Calculated properties

ScZrP₂ in R-3m was studied in DFT (r2SCAN), where its density of states N(E) averaged over approximately E_F ± 0.4 eV equals 0.349 states/eV per atom. MgRh₄Al₃ in P4/mmm was studied in DFT (r2SCAN), where its density of states N(E) averaged over approximately E_F ± 0.4 eV equals 0.182 states/eV per atom. Within WC, CrPd in P4/mmm is found to have a density of states N(E) averaged over approximately E_F ± 0.4 eV of 1.164 states/eV per atom and a highest spin magnetic moment among all atomic sites of 2.127 Bohr magnetons. Within r²SCAN+SOC, Hf6Co4Cu5Au in Amm2 (at 16 GPa) is found to have a density of states N(E) averaged over approximately E_F ± 0.4 eV of 0.651 states/eV per atom. Within DFT (r2SCAN), NbRu₄Al₃ in I4/mmm is found to have a density of states N(E) averaged over approximately E_F ± 0.4 eV of 0.497 states/eV per atom and a total energy with respect to the P4/mmm-ordered phase of 20.43 meV atom⁻¹. MnCu7 in I4/mmm (on the lattice of MnPt7) was studied in DFT (r2SCAN), where its density of states N(E) averaged over approximately E_F ± 0.4 eV equals 0.361 states/eV per atom and its highest spin magnetic moment among all atomic sites equals 4.225 Bohr magnetons. Within DFT (LDA), In₄SiS₃ in Fmmm is found to have a density of states N(E) averaged over approximately E_F ± 0.4 eV of 0.258 states/eV per atom. Within MVS, HfVSn₂S₈ in P3m1 (ε_biax = +1% in the (0001) plane, all other strains zero) is found to have a density of states N(E) averaged over approximately E_F ± 0.4 eV of 0.250 states/eV per atom, a degree of spin polarisation around E_F of 86.47 % and a highest spin magnetic moment among all atomic sites of 1.314 Bohr magnetons. Ag₃Rh₃Ir₆Al₄ in Cm (at 8 GPa) was studied in r²SCAN+SOC, where its density of states N(E) averaged over approximately E_F ± 0.4 eV equals 0.761 states/eV per atom. Within DFT (PBEsol), IrCo₂Ni₂Si₁₀ in R3m is found to have a density of states N(E) averaged over approximately E_F ± 0.4 eV of 0.226 states/eV per atom. Mo₂Co₅NiAl₄ in I4/mmm was studied in HSE12s, where its density of states N(E) averaged over approximately E_F ± 0.4 eV equals 0.280 states/eV per atom. Within vdW-DF2, KCoAu₃C₆N₆ in P312 (remark: doubtful: the run may have ended in a false, metastable or unconverged electronic or spin state) is found to have a density of states N(E) averaged over approximately E_F ± 0.4 eV of 0.165 states/eV per atom, a degree of spin polarisation around E_F of 99.67 % and a highest spin magnetic moment among all atomic sites of 0.902 Bohr magnetons. TaWSSe₃ in P-3m1 (at 6 GPa) was studied in SCAN+rVV10, where its density of states N(E) averaged over approximately E_F ± 0.4 eV equals 0.325 states/eV per atom. Within GAM, Y₆Co₄AgAu in I4/mmm is found to have a density of states N(E) averaged over approximately E_F ± 0.4 eV of 0.929 states/eV per atom, a degree of spin polarisation around E_F of -24.69 % and a highest spin magnetic moment among all atomic sites of 1.229 Bohr magnetons. NbV₃Ge₈ in Immm was studied in DFT (r2SCAN), where its density of states N(E) averaged over approximately E_F ± 0.4 eV equals 0.418 states/eV per atom. Within SCAN, IrRh₃Al₁₂ in Imm2 (sheared by +3.6% between the [100] and [001] axes) is found to have a density of states N(E) averaged over approximately E_F ± 0.4 eV of 0.214 states/eV per atom. HfTiPd2Ni2Al2 in Pmn21 was studied in DFT (r2SCAN), where its density of states N(E) averaged over approximately E_F ± 0.4 eV equals 0.638 states/eV per atom. Within DFT (PBEsol), Ba6Ni5Se15 in R32 is found to have a density of states N(E) averaged over approximately E_F ± 0.4 eV of 0.648 states/eV per atom. PtPd₂Cu₉ in I4/mmm (ordered I4/mmm structure with 67% unlike-atom pairs) was studied in DFT (r2SCAN), where its density of states N(E) averaged over approximately E_F ± 0.4 eV equals 0.356 states/eV per atom and its total energy with respect to the P4/mmm-ordered phase equals -3.255 meV atom⁻¹. Within r²SCAN-L, Rb₂MnFeC₆N₆ in Fm-3m (-1% [111] uniaxial strain) is found to have a density of states N(E) averaged over approximately E_F ± 0.4 eV of 0.257 states/eV per atom, a degree of spin polarisation around E_F of -99.05 % and a highest spin magnetic moment among all atomic sites of 0.936 Bohr magnetons. Within vdW-DF-C09, ordered HfS₀.₂SeTe₀.₈ in P3m1 is found to have a density of states N(E) averaged over approximately E_F ± 0.4 eV of 0.239 states/eV per atom. Within DFT (PBEsol), MnCo2Pt9 in P4/mmm is found to have a density of states N(E) averaged over approximately E_F ± 0.4 eV of 1.173 states/eV per atom, a degree of spin polarisation around E_F of -29.97 %, a Hill-averaged shear modulus G_H of 105.8 GPa, a VRH Young's modulus of 279.4 GPa, a second-order elastic constant C11 of 360.3 GPa and a second-order elastic constant C12 of 207.3 GPa. CrPt₃ in I4/mmm (FM) was studied in MVS, where its density of states N(E) averaged over approximately E_F ± 0.4 eV equals 1.134 states/eV per atom, its degree of spin polarisation around E_F equals 43.10 % and its highest spin magnetic moment among all atomic sites equals 3.278 Bohr magnetons. Experimentally, CrPt3 (Pm-3m) has an ordered moment of 2.88 μB (for Cr, polarized neutron diffraction). TaVTi₂Se₈ in P-1 was studied in rVV10, where its density of states N(E) averaged over approximately E_F ± 0.4 eV equals 0.532 states/eV per atom, its degree of spin polarisation around E_F equals 34.21 % and its highest spin magnetic moment among all atomic sites equals 1.352 Bohr magnetons. AuCo5Sn6 in P-3m1 was studied in TPSS, where its density of states N(E) averaged over approximately E_F ± 0.4 eV equals 0.681 states/eV per atom, its degree of spin polarisation around E_F equals -28.10 % and its highest spin magnetic moment among all atomic sites equals 1.023 Bohr magnetons. Within DFT (LDA), Ta₃Pb in I-42m is found to have a density of states N(E) averaged over approximately E_F ± 0.4 eV of 0.607 states/eV per atom. ordered Hf₀.₅Zr₁.₅PbAs in P-3m1 (ordered P-3m1 structure with 17% unlike-atom pairs) was studied in r²SCAN+rVV10+SOC, where its density of states N(E) averaged over approximately E_F ± 0.4 eV equals 0.662 states/eV per atom. PdAuAl₂ in C2/m was studied in r²SCAN+rVV10, where its density of states N(E) averaged over approximately E_F ± 0.4 eV equals 0.309 states/eV per atom. Na2PdNiO4 in P2/m (spins parallel) was studied in DFT (LDA), where its density of states N(E) averaged over approximately E_F ± 0.4 eV equals 0.391 states/eV per atom, its degree of spin polarisation around E_F equals 28.05 % and its highest spin magnetic moment among all atomic sites equals 1.346 Bohr magnetons. Sc₄BiSe₃ in Fmmm was studied in hybrid DFT (HSE06), where its density of states N(E) averaged over approximately E_F ± 0.4 eV equals 0.448 states/eV per atom. Sc₆GeTe₃Se₂ in C2/m (at the lattice parameters of Y₆GeTe₃Se₂) was studied in hybrid DFT (HSE06), where its density of states N(E) averaged over approximately E_F ± 0.4 eV equals 0.467 states/eV per atom. NbRhPtPd in P4mm (at the lattice parameters of CrRhPtPd) was studied in DFT (LDA), where its density of states N(E) averaged over approximately E_F ± 0.4 eV equals 0.843 states/eV per atom.